crystal & symmetry & case & theory & remark & result & experiment \\
\hline
K2Ga2As3 & P21/c & +1.5% uniaxial strain along [100] & r²SCAN & - & volume 26.4 Å³/atom & unstrained K2Ga2As3 (P21/c): volume = 25.95 Å³/atom (diffraction) \\
NbAl$_2$Co & I4/mmm & ferromagnetic configuration & WC & - & density of states within about 0.4 eV of the Fermi level 1.084 states/eV per atom; spin polarisation near the Fermi level -9.64 %; largest spin moment on one atom 0.530 μB & - \\
PuSe$_2$ & P4/nmm & - & r²SCAN & - & energy of formation -1.69 eV/atom & - \\
InCuS & R$\bar{3}$m & - & vdW-DF-cx & doubtful: the k-mesh, or the interpolation on it, may be too coarse & density of states within about 0.4 eV of the Fermi level 0.360 states/eV per atom & - \\
CrGaF$_6$ & P$\bar{3}$ & - & r²SCAN & - & energy of formation -2.98 eV/atom & - \\
CuBiO$_2$ & P6$_3$/mmc & - & HSE06 & - & calculated smallest direct gap 2.734 eV; median energy of the optical transitions 6.553 eV & - \\
lonsdaleite (C) & P6$_3$/mmc & - & PET-MAD-S 1.6 (machine-learned potential) & - & lowest optical phonon at the zone centre (negative if imaginary) 522.1 cm⁻¹ & - \\
Ba$_3$CaTe$_2$Se$_2$ & Ima2 & - & AM05 & doubtful: it includes the strain energy of another functional's geometry & energy of formation -1.97 eV/atom & - \\